{"compound": "ordered Cs₀.₅Rb₀.₅Na₂As₀.₇₅P₀.₂₅", "space_group": "Fmm2", "method": "rMS-RPBEl", "remark": "doubtful: it includes the strain energy of another functional's geometry", "formation energy [eV per atom]": -0.32}
{"compound": "zirconia", "space_group": "C2/m", "system": "neutral Zr monovacancy (VZr) (site 2 of 2), 36-atom cell", "method": "HSE06", "computed gap between filled and empty levels [eV]": 2.197}
{"compound": "tin sesquiselenide", "space_group": "P-3m1", "method": "rVV10", "volume [Å³ per atom]": 27.4}
{"compound": "Nb10Si6C", "space_group": "P-31m", "system": "neutral Nb vacancy (site 3 of 3), 34-atom cell, from the pure elements", "method": "PET-OMAD-S (machine-learned potential)", "formation energy [eV]": 3.57}
{"compound": "calcium carbonate", "space_group": "P-1", "system": "neutral Ca monovacancy (VCa), 30-atom cell", "method": "HLE17", "remark": "doubtful: the moment doesn't fit the electron count, so bands are partly filled on this k-mesh", "net spin moment of the cell [μB]": 1.611, "largest spin moment on one atom [μB]": 0.345}
{"compound": "Ni₄Sr₃Sb₄", "space_group": "I-42m", "system": "neutral Ni monovacancy (VNi), 33-atom cell, from the pure elements", "method": "HSE06", "remark": "doubtful: it includes the strain energy of another functional's geometry", "formation energy [eV]": 0.68}
{"compound": "PuSrO₄", "space_group": "R-3m", "system": "Ta atom occupying a Pu lattice site (TaPu), 1 in 4", "method": "r2SCAN", "remark": "doubtful: the cell isn't fully relaxed", "substitution energy [eV]": 0.34}
{"compound": "PtZrHfTe₆", "space_group": "P3m1", "system": "neutral Te monovacancy (VTe) (site 3 of 6), 36-atom cell, from the pure elements", "method": "PET-OMat-S (machine-learned potential)", "remark": "doubtful: it includes the strain energy of another functional's geometry", "formation energy [eV]": 2.82}
{"compound": "HfSc₄N₄", "space_group": "R-3m", "system": "(10-11) surface plane, 11.0 Å film", "method": "HSE03", "remark": "doubtful: it includes the strain energy of another functional's geometry", "surface energy [J/m²]": 2.34}
{"compound": "monoclinic copper germanium sulfide", "method": "TPSSh", "computed band gap [eV]": 0.94, "observed": "band gap 1.59 eV (exciton photoluminescence)"}
{"compound": "C14 Ni₃Nb₂Si", "system": "(10-10) surface plane, 12.5 Å film", "method": "r2SCAN", "computed band gap [eV]": 0.00}
{"compound": "NbAuS₃", "space_group": "P2₁/m", "method": "rVV10", "bulk modulus [GPa]": 47}